formula & symmetry & method & volume [Å³ per atom] & measured \\
\hline
NaCuSnTe2 & Pnma & r²SCAN+rVV10 & 28.9 & - \\
Ti$_3$Cr$_2$Si$_3$ & #12 & r²SCAN & 14.0 & - \\
TaNbC & #62 & r²SCAN & 13.9 & - \\
Mg & #227 & GGA-PBEsol & 23.3 & Mg (P63/mmc): volume = 23.24 Å³/atom (diffraction) \\
MnTi$_3$O$_7$ & #2 & r²SCAN & 10.7 & - \\
KPd2 & Cmcm & r²SCAN & 22.9 & - \\
CsSiC$_3$ & #164 & r²SCAN & 19.0 & - \\
ThPd$_4$Pt$_8$ & #139 & r²SCAN & 16.6 & - \\
Ag1 As2 Ba2 Cu1 & Pmma, No. 51 & r²SCAN+rVV10 & 26.1 & - \\
KNbTe$_2$ & #194 & r²SCAN & 28.4 & - \\
ordered GeTe$_{0.25}$Se$_{0.75}$ & #160 & r²SCAN+rVV10 & 24.5 & - \\
Si4Te5Se3 & P21/c & r²SCAN & 36.1 & - \\
LaB$_3$N & #139 & r²SCAN & 11.9 & - \\
CuZn$_7$Al$_7$GeP$_8$S$_8$ & #160 & r²SCANh & 19.8 & - \\
HgSn$_9$Se$_{18}$ & #160 & r²SCAN+rVV10 & 27.3 & - \\
TlCoRhO$_4$ & #62 & r²SCAN & 12.5 & - \\
Co$_3$FeN$_4$ & #215 & r²SCAN & 9.5 & - \\
LuMn$_{26}$Co$_{27}$ & #221 & r²SCAN & 11.8 & - \\
BaSrZnGaPO$_3$ & #129 & HSE06+D3 & 15.3 & - \\
CsV$_4$O$_{10}$ & #12 & r²SCAN & 14.3 & - \\
wurtzite-stannite Cu$_2$MgSiS$_4$ & - & r²SCAN & 18.6 & volume = 18.83 Å³/atom (293 K, diffraction) \\
InNbO$_3$ & #13 & GGA-PBEsol & 16.4 & - \\
MgSnAs2 & P-4m2 & r²SCAN & 27.5 & - \\
LaRhO$_3$ & #62 & r²SCAN & 12.5 & volume = 12.43 Å³/atom (294 K, diffraction) \\